DFT results

At the DD-r²SCANH level, calcium fluosilicate (space group Fm-3m, #225) shows a calculated smallest direct gap of 14.33 eV.
At the HISS level, AlB5P5As (space group Pm) (+1% uniaxial strain along [010]) shows a calculated smallest direct gap of 1.074 eV, a strain energy of 1.320 meV/atom and a σ (uniaxial, tension positive) of 3.197 GPa.
According to r²SCAN, TiGeO4 (space group P2/c, #13) (at the lattice parameters of SnGeO4) has a calculated smallest direct gap of 2.637 eV.
According to ωB97X, MgHg2Se3 (space group P6_3mc, #186) (at the lattice parameters of MgCd2Se3) has a calculated smallest direct gap of 4.794 eV.
At the B1WC level, half-Heusler TiPtGe (+0.75% uniaxial deformation along [110]) shows a calculated smallest direct gap of 2.677 eV.
At the r²SCAN level, aluminium nitride (space group R3m, #160) (+1.6% uniaxial deformation along [0001]) shows a calculated smallest direct gap of 4.813 eV. Measurements on AlN (F-43m) find a smallest direct gap of 5.93 eV (film, spectroscopic ellipsometry).
According to r²SCAN0, InAlSe3 (space group C2/m, #12) (under an applied pressure of 3 GPa) has a calculated smallest direct gap of 2.373 eV.
According to HSE06, K2PdS2 (space group Cmc2_1, #36) has a calculated smallest direct gap of 2.744 eV and a reciprocal of the direction-averaged inverse hole effective mass of 1.443 mₑ.
According to LDA, rubidium hydride (space group R3m, #160) (at the lattice parameters of CsH) has a calculated smallest direct gap of 2.583 eV. Experimentally, unstrained RbH (Fm-3m) has an optical gap of 4.91 eV (at an unstated temperature, by optical transmission).
At the GGA-PBEsol level, TlPbTeBr (space group R3m, #160) shows a calculated smallest direct gap of 0.731 eV.
At the r²SCAN level, Na2PdH4 (space group I4/mmm, #139) shows a calculated smallest direct gap of 2.635 eV.
According to r²SCAN, BaLuO6I (space group P312, #149) (ε_biax = +2% in the (0001) plane) has a calculated smallest direct gap of 2.799 eV.
At the HSE06+D3(BJ) level, titanium nitride bromide (space group R-3m, #166) shows a calculated smallest direct gap of 2.258 eV.
At the HSE12 level, BaCaZnBi2 (space group Cmc2_1, #36) shows a calculated smallest direct gap of 0.621 eV.
According to LDA, ScAl2N3 (space group Immm, #71) has a calculated smallest direct gap of 2.170 eV.
At the PBE0 level, Hg2Zn3S5 (space group R3m) (+2% uniaxial strain along [11-20]) shows a calculated smallest direct gap of 2.201 eV, a strain energy of 1.813 meV/atom and a σ (uniaxial, tension positive) of 1.308 GPa.
According to MS1, MgZnCd5Te7 (space group Cm) (at 4 GPa) has a calculated smallest direct gap of 1.422 eV.
At the r²SCAN level, YSc2AlN4 (space group Pmmm, #47) shows a calculated smallest direct gap of 0.740 eV.
According to PBE0-1/3, GaAl2As3 (space group P3m1, #156) (+2% (10-10) biaxial strain, out-of-plane dimension fixed) has a calculated smallest direct gap of 2.921 eV.
At the LAK level, MgCdSe2 (space group P-4m2, #115) (at the lattice parameters of MgCdS2) shows a calculated smallest direct gap of 2.852 eV.
According to DD-r²SCANH, LiAlS2 (space group P-3m1) has a calculated smallest direct gap of 4.969 eV.
According to DD-r²SCANH, GaAl2BP4 (space group P3m1, #156) (ε_biax = +1% in the (0001) plane) has a calculated smallest direct gap of 1.498 eV.
At the HSE06 level, barium trisulfide (space group P-42_1m, #113) shows a calculated smallest direct gap of 2.531 eV. In the lab, BaS3 (P-421m) shows an optical gap of 2.6 eV (give or take 0.1, at room temperature, from a Tauc plot of transmittance, on a polycrystalline film).
At the evGW0@r²SCAN level, hafnium germanate (space group Cmmm, #65) (+3% (001) biaxial strain, out-of-plane dimension fixed) shows a calculated smallest direct gap of 3.572 eV.
At the HISS+SOC level, KTlSeS (space group Ima2, #46) (+0.75% uniaxial deformation along [010]) shows a calculated smallest direct gap of 2.386 eV.
According to GLLB-SC, barium orthothiosilicate (space group P2_1/m, #11) has a calculated smallest direct gap of 5.477 eV.
At the HSE06 level, barium metatantalate (space group Pbam, #55) shows a calculated smallest direct gap of 5.109 eV. Experimentally, BaTa2O6 (tetragonal, P4/mbm) has a band gap of 3.8 eV.
At the LDA level, Al2BP2As (space group I-4m2, #119) (ε_biax = -2.4% in the (001) plane) shows a calculated smallest direct gap of 0.614 eV.
At the r²SCAN level, Ca3VO4 (space group P2/c, #13) shows a calculated smallest direct gap of 1.965 eV.
At the r²SCANh level, LaTlO3 (space group P6_3/mmc, #194) (at the lattice parameters of LaInO3) shows a calculated smallest direct gap of 2.880 eV.
At the MGGAC level, SiGe (space group P-4m2) (+3% uniaxial strain along [100], other dimensions held) shows a calculated smallest direct gap of 0.944 eV.
At the TM level, B5P3AsSb (space group R3m) shows a calculated smallest direct gap of 1.724 eV.